crystal; space group; system; observed; theory; remark; top zone-centre optical mode [cm^-1]
α-PbO2-type O₂Ti; -; +2.4% strain along [010], no Poisson relaxation; unstrained O2Ti (P42/mnm): highest zone-centre phonon 828 cm⁻¹ (300 K, polarised Raman); r²SCAN; without LO-TO splitting; 805
YHgO6I; P312; -; -; GGA-PBEsol; without LO-TO splitting; 695
orthorhombic Cu₂S₂Se₂SiZn; Fmm2, no. 42; (001)-plane biaxial strain: -3%, cell clamped out of plane; -; MACE-MPA-0 (machine-learned potential); without LO-TO splitting; 456
rhombohedral GeO₈Si₃; R3̄, no. 148; -; -; GGA-PBEsol; without LO-TO splitting; 809
monoclinic BrSe₂; C2/m, no. 12; -; -; PET-MAD-S 1.6+D3(BJ) (machine-learned potential); without LO-TO splitting; 245
tetragonal FH₂Tl₃; I4/mmm, no. 139; with the lattice vectors of K₃H₂F; -; SevenNet-0 (machine-learned potential); without LO-TO splitting; 955
CaAg2Ge2; I4/mmm; +2% uniaxial strain along [110], other dimensions held; -; HSE; without LO-TO splitting; 256
hexagonal CCoN₂; P6₃/mmc, no. 194; -; -; r²SCAN; without LO-TO splitting; 1990